DFT results

Rh5Cr2, slab model of the (001) surface, about 10 Å thick ({11-23} on the underlying hexagonal axes) by DFT-PBEsol -> magnetic moment per atom 0.19 Bohr magnetons per atom
cubic NiCu3Se4 [P-43m] by DFT-PBEsol -> ΔE_f -0.12 eV per atom
Ba2ZnSeO6 [Fm-3m] by DFT-HSE06 -> ΔE_f -1.81 eV per atom
trigonal TiCr2Ag2Se6 [P-31m] by MACE-MPA-0 (machine-learned potential) -> ΔE_f -0.53 eV per atom
tetragonal Ag4CaP2(001) surface [P4_2/mnm], 10.2 Å film by optB88-vdW -> electronic density of states near the Fermi level (within about 0.2 eV) 0.178 states/eV per atom
tetragonal Ni2Zr2Sc(100) surface [P4/mbm], 3.6 Å film by DFT-r2SCAN -> work function φ 3.41 eV
monoclinic Ga2Mg3GeO8 [Cm], neutral Mg on the Ga site (site 2 of 2), 28-atom cell by DFT-HSE06 -> calculated largest eigenvalue gap in the neighborhood of the Fermi level 2.252 eV, calculated HOMO-LUMO gap 2.252 eV, net spin magnetization integrated over the cell 1 Bohr magnetons, maximum local spin moment 0.534 Bohr magnetons
monoclinic Sc6GeTe5(010) surface [C2/m], 12.2 Å film by DFT-HSE06 -> electronic density of states near the Fermi level (within about 0.2 eV) 0.482 states/eV per atom
triclinic Sn3Ba8GeP8 [P1] by PET-MAD-S 1.6 (machine-learned potential) -> Hill-averaged shear modulus G_H 20.12 GPa, VRH Young's modulus 51.04 GPa, maximum zone-centre phonon frequency ω_max of the modelled cell 344.1 1/cm, excess enthalpy over a mechanical mixture of P21/c Ba2GeP2 and P21/c Ba2SnP2 5.008 meV atom⁻¹, polycrystalline Poisson's ratio ν (Hill average) 0.268, longitudinal sound velocity v_l (polycrystalline) 3.683 km/s
L10 PtCo by DFT-PBEsol -> electronic density of states near the Fermi level (within about 0.4 eV) 1.168 states/eV per atom, spin polarization near E_F -54.14 %, maximum local spin moment 1.883 Bohr magnetons; vs experimental value: ordered moment = 1.7 μB (for Co, on a powder)
PdTa8, slab model of the (100) surface, about 10 Å thick, with V for the outermost Ta by DFT-HSE06 (remark: doubtful) -> work function φ 3.52 eV
tetragonal CuCaBN [P4/nmm], Na substitutional on Ca, 1 in 8 by DFT-r2SCAN -> ΔE_sub 1.98 eV
trigonal Pd2ZrO6 [P-31m], Ag substitutional on Pd, 1 in 6 by DFT-PBEsol -> calculated largest eigenvalue gap in the neighborhood of the Fermi level 0.325 eV, calculated HOMO-LUMO gap 0.000 eV
rhombohedral Sn6Cu5Au(11-20) surface [R-3], 10.8 Å film by DFT-PBEsol -> specific surface energy 0.90 J/m²
orthorhombic TaYN2O(110) surface [Pnma], 9.2 Å film by DFT-HSE06 -> calculated electronic band gap 3.00 eV; vs experimental value: bulk TaYN2O (alloy, Pnma): band gap = 2.1 eV (diffuse reflectance)
YCuSi [P63/mmc], (11-20) surface, 8.2 Å film by DFT-r2SCAN -> specific surface energy 1.70 J/m²
orthorhombic NiBaGe [Pnma] by DFT-PBEsol -> calculated electronic band gap 0.00 eV
A15 AuTa3, Pt substitutional on Ta, 1 in 24 by SevenNet-l3i5 (machine-learned potential) -> ΔE_sub -0.51 eV
orthorhombic PtTa5 [Cmmm] by MACE-MPA-0 (machine-learned potential) -> ΔE_f -0.24 eV per atom
tetragonal ZnNi4Sc5(110) surface [P4/mmm], 6.7 Å film by DFT-r2SCAN -> specific surface energy 1.45 J/m²
Ba3CaO4 [Pm-3m] by DFT-r2SCAN (remark: doubtful: two programs disagree under PBEsol) -> average electron effective mass 0.53 m_0
rhombohedral Ga6InP7 [R3m], Zn substitutional on Ga (site 1 of 6), 1 in 18 by MACE-MPA-0 (machine-learned potential) -> ΔE_sub 0.11 eV
orthorhombic NiTaGe [Pnma] by DFT-PBEsol -> volume per atom 13.8 Å^3/atom
T-NbYO4(101) surface, 9.3 Å film by HSE12s (remark: doubtful: the cells may differ in a second way, such as a distortion that only some of them made, so their differences needn't come from the stated change) -> calculated smallest valence-to-conduction band gap at the same k-point 5.497 eV; vs experimental value: bulk NbYO4 (monoclinic fergusonite, C2/c): band gap = 4.55 eV (powder, UV-vis diffuse reflectance)